Simulation summary

With r²SCAN, we obtain for AgTi (I41/amd) a formation energy per atom of 0.1 eV atom⁻¹. In the lab, AgTi (P4/nmm) shows a formation enthalpy of -3.199 kJ/mol (powder, direct synthesis calorimetry).